With DFT-PBEsol, we obtain for a Zn-for-In substitution (next to 2 S and 2 Se) in tetragonal AgIn5S4Se4 (space group No. 111) (site fraction 1/10) (remark: doubtful) a total magnetic moment per cell of 0.304 Bohr magnetons and a max. atomic spin moment m_s of 0.027 Bohr magnetons.

Calculations on a Br-for-O substitution in tetragonal nickel rhodite (site fraction 1/16) with DFT-r2SCAN yield an electronic DOS in a window of about ±0.4 eV centered on the Fermi energy of 0.093 states/eV per atom, a spin polarization ratio near the Fermi energy of -75.81 %, a total magnetic moment per cell of 7 Bohr magnetons and a max. atomic spin moment m_s of 1.579 Bohr magnetons.

With HSE06+D3(BJ), we obtain for a Nb-for-Ta substitution in monoclinic TaSnS4 (space group No. 11) (site fraction 1/4) an electronic DOS in a window of about ±0.4 eV centered on the Fermi energy of 0.119 states/eV per atom.

With optB86b-vdW, we obtain for tetragonal SrScHfPt2 (space group No. 119) a computed band gap of 0.00 eV.

With PET-OMat-S (machine-learned potential), we obtain for a neutral Ti vacancy in tetragonal ZrTi2TaGe2 (space group No. 99) (24-atom supercell, elemental reference states) an E_f of 1.60 eV.

With DFT-PBEsol, we obtain for Fe substituting for Ni (next to 8 Ni and 4 Pt) in PtPdNi2 (space group P4mm) (1 in 16) an electronic DOS in a window of about ±0.4 eV centered on the Fermi energy of 1.385 states/eV per atom, a spin polarization ratio near the Fermi energy of -40.36 %, a total magnetic moment per cell of 17.39 Bohr magnetons and a max. atomic spin moment m_s of 2.966 Bohr magnetons.

With WC, we obtain for a neutral Cd-on-Zn antisite (site 1 of 2) in monoclinic Cd2ZnS2Se (space group No. 8) (24-atom supercell, elemental reference states) (remark: doubtful: it includes the strain energy of another functional's geometry) an E_f of 0.13 eV.

With optB88-vdW, we obtain for a P-for-Te substitution in tetragonal Y5Te (space group No. 123) (site fraction 1/4) an electronic DOS in a window of about ±0.4 eV centered on the Fermi energy of 1.373 states/eV per atom.

With vdW-DF3-opt1, we obtain for a neutral C-on-Cr antisite (site 2 of 2) in trigonal MoCrC2 (space group No. 164) (32-atom supercell) an electronic DOS in a window of about ±0.4 eV centered on the Fermi energy of 0.491 states/eV per atom.

Calculations on monoclinic Sr2Pd2Zn3 (space group No. 12) with r2SCAN+D3(BJ) yield an electronic DOS in a window of about ±0.4 eV centered on the Fermi energy of 0.407 states/eV per atom.

In the lab, SrTeO4 (Pbcn) shows a volume of 15.40 Å³/atom (295 K, diffraction). With SevenNet-0 (machine-learned potential), we obtain for SrTeO4 (space group C2/c) a volume per atom of 15.0 Å3/atom.

With mTASK, we obtain for tetragonal PdCu2In (space group No. 123) an electronic DOS in a window of about ±0.4 eV centered on the Fermi energy of 0.321 states/eV per atom.

Calculations on orthorhombic MgSc3In (001) (space group No. 63) (9.3 Å slab) with vdW-DF3-opt1 yield a computed band gap of 0.00 eV.

Calculations on trigonal BaBi2O6 (11-20) (space group No. 162) (11.2 Å slab) with DFT (LDA) (remark: doubtful: it includes the strain energy of another functional's geometry) yield a specific surface energy of 1.06 J m⁻².

Calculations on a Sr-for-Eu substitution (10-fold site) in rhombohedral Eu3Pt2 (space group No. 148) (site fraction 1/18) with DFT-r2SCAN yield an electronic DOS in a window of about ±0.4 eV centered on the Fermi energy of 3.567 states/eV per atom, a spin polarization ratio near the Fermi energy of 88.44 %, a total magnetic moment per cell of 120.7 Bohr magnetons and a max. atomic spin moment m_s of 6.891 Bohr magnetons.

Calculations on a neutral Rh-on-Mg antisite in MgFeRhPt (space group F-43m) (32-atom cell, from the pure elements) with DFT-r2SCAN yield an E_f of 1.63 eV.

Calculations on a (100) film of Rb2PBr5 (about 12 Å thick (on the ordered crystal's own axes), with Cl for the outermost Br) with HSE12s yield a computed minimum direct energy gap of 3.125 eV.

With PBEsol+DMFT, we obtain for the neutral H interstitial in tetragonal VFe2Ni (space group No. 123) (32-atom supercell) a long-time d-shell moment in the paramagnet (maximum over sites) of 0.909 Bohr magnetons and a largest unscreened (instantaneous) d-shell local moment of 2.000 Bohr magnetons.

Calculations on triclinic La4Se7S (space group No. 1) with DFT-PBEsol yield a ΔH_mix relative to LaSe2 (P21/c) and LaS2 (P21/c) of -1.946 meV atom⁻¹.

With HSE03+SOC, we obtain for tetragonal LaY4Al5 (101) (space group No. 123) (10.6 Å slab) a computed band gap of 0.00 eV.

Calculations on a neutral Sb vacancy in triclinic SbN2Te2 (space group No. 2) (35-atom supercell) with DFT-r2SCAN yield an electronic DOS in a window of about ±0.4 eV centered on the Fermi energy of 0.240 states/eV per atom.

Calculations on tetragonal Zn4SnGeO8 (space group No. 119) with DFT-PBEsol yield a cell length a of 6.015 angstrom and a unit-cell parameter c of 8.504 angstrom.

With DFT-r2SCAN, we obtain for monoclinic Ti2CrMnO8 (space group No. 8) an incompressibility of 194 GPa.

Calculations on a two-dimensional (2D) nanosheet of monoclinic TiS2I2 (space group No. 12) (3 ML) with r2SCAN+D3(BJ) yield a cleaving energy of 0.23 J m⁻².

With HSE12, we obtain for rhombohedral Ti2V3Fe (space group No. 166) an electronic DOS in a window of about ±0.4 eV centered on the Fermi energy of 0.464 states/eV per atom, a Voigt–Reuss–Hill shear modulus of 86.31 GPa, a Young's modulus (Voigt–Reuss–Hill average) of 226.7 GPa, an elastic constant C11 of 304.2 GPa, an elastic constant C12 of 147.0 GPa and an elastic constant C13 of 141.8 GPa.

With DFT-r2SCAN, we obtain for a neutral Sb vacancy in a sheet of InSbSe3 (20-atom supercell) (remark: doubtful) a work function φ of 5.77 eV.

With DFT-PBEsol, we obtain for cubic Fe12Si3Ge (space group No. 221) a volume per atom of 10.7 Å3/atom.

With DFT-HSE06, we obtain for the (010) surface of MgCd2S3 (space group Cmc21) (10.6 Å film) a VBM depth below vacuum of 6.75 eV.

Calculations on a P-for-As substitution (site 1 of 2) in tetragonal Sc8GeAs5 (space group No. 82) (site fraction 1/10) with DFT-HSE06 yield an electronic DOS in a window of about ±0.4 eV centered on the Fermi energy of 0.755 states/eV per atom.

With DFT-PBEsol, we obtain for trigonal Ga3BN2P2 (space group No. 156) a lowest ω_opt(Γ) (< 0 if imaginary) of 68.72 cm^-1.

With HISS, we obtain for trigonal Sc6Sn2O (space group No. 164) an electronic DOS in a window of about ±0.2 eV centered on the Fermi energy of 0.796 states/eV per atom.

With DFT-HSE06, we obtain for trigonal Nb3MoAl2C2 (space group No. 156) an electronic DOS in a window of about ±0.4 eV centered on the Fermi energy of 0.297 states/eV per atom.